DFT results

1. Sr₂Ir (C2/m, no. 12): r2SCAN+D3(BJ)-ATM density of states N(E) averaged over approximately EF ± 0.2 eV 0.522 states/eV per atom, total energy with respect to the Fm3̄m structure -48.64 meV per atom
2. ScPt₂Cd (P4/mmm, no. 123), at 5 gigapascals: DFT-PBEsol average volume per atom 16.5 Å³ per atom
3. Fe₂Sb₃ (R3̄c, no. 167): DFT (LDA) magnetization M 0.06 μB/atom
4. ZrTaNi₂Au₂Al₂ (P3m1, no. 156): DFT-PBEsol average volume per atom 15.7 Å³ per atom
5. Ru₂PtNiAl₄ (P4mm, no. 99): DFT-PBEsol bulk modulus K 201 GPa
6. TlFeSe₂ (C2/m, no. 12): MACE-MPA-0 (machine-learned potential) (remark: not the ground state) average volume per atom 25.5 Å³ per atom [measured: volume = 25.75 Å³/atom (diffraction)]
7. PbPtO₄ (I4₁md, no. 109): DFT-PBEsol calculated smallest direct gap 0.219 eV
8. CoSnF₆ (I4/m, no. 87), ferromagnetic (101) planes stacked antiferromagnetically: vdW-DF-cx magnetization M 0.00 μB/atom